DFT results

Calculations on As3GaIn4P2 (space group I-4m2, no. 119) with DFT-LDA yield an enthalpy of formation of -0.2 eV/atom.

With HISS, we obtain for MoV2S6 (molybdenum vanadium sulfide) (space group R-3, no. 148) a theoretical band-gap energy of 0.0 eV.

Calculations on MgZn2AsClI2 (space group Pm) with DFT (r2SCAN) yield a conduction-band effective mass of 0.24 mₑ.

Calculations on delta′-Ti2N (space group I41/amd) (-1% biaxial strain in the (001) plane) with hybrid DFT (HSE06) yield an average DOS within approximately ±0.2 eV of the Fermi level of 0.266 states/eV per atom, a strain-induced change in total energy of 4.144 meV/atom and an average in-plane stress (tensile positive) of -5.455 GPa.

With DFT (PBEsol), we obtain for VMoF6 (vanadium molybdenum fluoride) (space group R-3, no. 148) an incompressibility of 26 GPa.

Calculations on Ba2HgO2Br2 (space group C2/m) (+1.2% uniaxial strain along [001]) with DFT (PBEsol) (remark: without LO-TO splitting) yield a highest optical phonon frequency at Γ of 583 1/cm.

With DFT-LDA, we obtain for wurtzite CdO (space group P63mc, no. 186) (+3% equibiaxial strain in (10-10)) a strain-induced change in total energy of 6.399 meV/atom and an average in-plane stress (tensile positive) of 2.282 GPa.

With SCAN+rVV10, we obtain for LaIn intermetallic (space group Imma, no. 74) (remark: doubtful: it includes the strain energy of another functional's geometry) an enthalpy of formation of -0.7 eV/atom.

Calculations on AsPd2SiSr (space group I4mm, no. 107) with SevenNet-0 (machine-learned potential) (remark: without LO-TO splitting) yield a highest optical phonon frequency at Γ of 309 1/cm.

Calculations on Ca3Cd2Cu2As4 (calcium cadmium copper arsenide) (space group P-3m1, no. 164) (-1.5% equibiaxial strain in (11-20)) with DFT (r2SCAN) yield a lattice strain perpendicular to the (11-20) planes of 0.832 %.

Calculations on CaZnO2 (calcium zinc oxide) (space group Pnma, no. 62) with DFT (r2SCAN) yield a theoretical band-gap energy of 2.7 eV.

With hybrid DFT (HSE06), we obtain for GeSi (space group P-6m2, no. 187) a theoretical smallest direct gap of 1.185 eV.

With OFR2, we obtain for Sc4InN5 (scandium indium nitride) (space group Immm, no. 71) an enthalpy of formation of -1.7 eV/atom.

With HISS, we obtain for Ca4MgS2Te3 (space group Imm2, no. 44) a highest Gamma-point phonon wavenumber of the calculated cell of 297.9 1/cm.

Calculations on AlBP2 (space group Pmn21, no. 31) with GW (G0W0@PBEsol) yield a theoretical band-gap energy of 1.2 eV.

With DFT (r2SCAN), we obtain for AlInPSb (space group Pmm2, no. 25) a longest Sb–neighbour distance in the first coordination sphere of 2.769 angstrom.

With DFT (PBEsol), we obtain for K2SnTaO6 (potassium tin tantalum oxide) (space group Fm-3m, no. 225) (remark: without LO-TO splitting) a highest optical phonon frequency at Γ of 837 1/cm.

Calculations on Ga2Hg2S3Te (space group P3m1, no. 156) (at 1 GPa) with r2SCAN+D3(BJ) yield a V/N of 25 A^3/atom.

With MACE-MPA-0+D3(BJ) (machine-learned potential), we obtain for CdHgSSe (space group Cc, no. 9) an arithmetic mean of the Voigt and Reuss shear moduli of 11.58 GPa, a polycrystalline Young's modulus (Hill) of 32.22 GPa, a highest Gamma-point phonon wavenumber of the calculated cell of 261.2 1/cm, a ΔH_mix relative to CdHgSe2 (I-42d) and CdHgS2 (I-42d) of 0.890 meV/atom, a Poisson's ratio (Voigt–Reuss–Hill average) of 0.392 and a vL (polycrystal) of 3.180 km/s.

With DFT (PBEsol), we obtain for Sc2O3 (space group P-421c) a static εr of 12. In experiments on Sc2O3 (Ia-3), the static permittivity is 14.

With DFT (PBEsol), we obtain for Nb5Ru intermetallic (space group P4/mmm, no. 123) (uniaxial [100] strain of +1.6%, laterally clamped) an average DOS within approximately ±0.2 eV of the Fermi level of 0.792 states/eV per atom, a strain-induced change in total energy of 4.046 meV/atom and an applied uniaxial stress (σ > 0 for tension) of 4.651 GPa.

With v2-sregTM, we obtain for ZnGa3Ge4 (zinc gallium germanide) (space group Imm2, no. 44) an average DOS within approximately ±0.2 eV of the Fermi level of 0.390 states/eV per atom.

Calculations on TaNb3Mo4 intermetallic (space group Pmm2, no. 25) with DFT (PBEsol) yield a lowest zone-center optical phonon frequency (negative if imaginary) of 107.1 1/cm, a λ of 0.732 and a conduction-electron mean free path at 300 K of 2.165 nm.

Calculations on CMgSc2Sn (space group P4/mmm, no. 123) with HISS yield a V/N of 18 A^3/atom.